DFT results

At the DFT-HSE06 level, rhombohedral RbErS₂ in R3̄m, No. 166 (+1% [11̄00] uniaxial strain) (remark: doubtful: the k-points may have missed a band edge, or a crossing of bands) shows a computed band gap of 3.19 eV.

According to DFT-HSE06, tetragonal CuCdGe₂As₄ in I4̄, No. 82 ((001)-plane biaxial strain: -1.2%) has a computed band gap of 0.00 eV.

According to evGW@r2SCAN, orthorhombic Ag₂O₃ in Fdd2, No. 43 ((100)-plane biaxial strain: +1%) has a computed band gap of 1.53 eV.

According to DFT-HSE06, Y3AuZn2Al3 in P-62m has a computed band gap of 0.00 eV.

According to WC, B2PN in I-42d has a computed band gap of 2.26 eV.

At the PBE0@PBE level, hexagonal La2O3 in P-3m1 (-1% uniaxial strain along [11-20]) shows a computed band gap of 6.44 eV. When unstrained La2O3 (P-3m1) is measured, the band gap is 6.0 eV (approximate).

At the HSEsol level, rhombohedral Pd₃Cu₂In₂ in R3̄m, No. 166 ((0001)-plane biaxial strain: +1%) shows a computed band gap of 0.00 eV.

According to rMS-RPBEl, monoclinic ordered TiSi₁.₂₅Ge₀.₇₅ in Cm, No. 8 (constrained to the Zr₄Si₅Ge₃ lattice) has a computed band gap of 0.00 eV.

At the PBEsol+DMFT level, tetragonal Co₂PtNi₂Al₅ in P4mm, No. 99 (ordered P4mm structure with 9% unlike-atom pairs) shows a computed band gap of 0.00 eV.

At the r2SCAN50 level, SbAlCl6 in C2/m (+1% biaxial strain in the (010) plane, other dimensions held) shows a computed band gap of 7.13 eV.

At the DFT-HSE06 level, chalcopyrite MgSiAs₂ shows a computed band gap of 1.85 eV. In the lab, MgSiAs2 (I-42d) shows a band gap of 1.83 eV.

At the DD-r2SCANH level, TeO3 in R-3c shows a computed band gap of 3.53 eV. When TeO3 (R-3c) is measured, the optical gap is 3.1 eV (at an unstated temperature, by diffuse reflectance).

At the DFT-PBEsol level, Mg2NiGaO6 in R3 shows a computed band gap of 0.00 eV.

According to rev-vdW-DF2, monoclinic Sb₄Se₂S₃ in C2/c, No. 15 has a computed band gap of 0.36 eV.

According to DFT-r2SCAN, rhombohedral In₂Ga₃Al₂As₇ in R3m, No. 160 (constrained to the In₂Ga₃Al₂P₇ lattice) has a computed band gap of 1.01 eV.

At the DFT-HSE06 level, Mg2InSbN4 in Pmn21 shows a computed band gap of 2.29 eV.

At the vdW-DF3-opt2 level, monoclinic NbO₂ in C2/m, No. 12 shows a computed band gap of 0.00 eV. In the lab, NbO2 (I41/a) shows a band gap of 0.88 eV.

According to DFT-HSE06, wolframite InTaO₄ in P2/c, No. 13 ((001)-plane biaxial strain: -1%) has a computed band gap of 5.37 eV.

According to DFT-r2SCAN, orthorhombic Nb₂Mo₅Co in Pmmm, No. 47 has a computed band gap of 0.00 eV.

At the GFN1-xTB (tight binding) level, rhombohedral TiSi₄C₅ in R3m, No. 160 (under uniaxial strain of +2% in the [11̄00] direction, other dimensions fixed) shows a computed band gap of 0.59 eV.

According to DFT-HSE06, tetragonal Sc₂RePt₃Si₄ in P4̄m2, No. 115 (constrained to the Y₂RePt₃Si₄ lattice) has a computed band gap of 0.00 eV.

According to AM05, triclinic Ag₂Al₂STe₃ in P1, No. 1 has a computed band gap of 1.19 eV.

At the HSE06+D3(BJ) level, triclinic C₄H₅NO₄Se in P1̄, No. 2 (under uniaxial strain of +2.4% in the [010] direction, other dimensions fixed) shows a computed band gap of 4.77 eV.

According to DFT-PBEsol, orthorhombic Ba₃Fe₂CuO₈ in Pmmm, No. 47 has a computed band gap of 0.00 eV.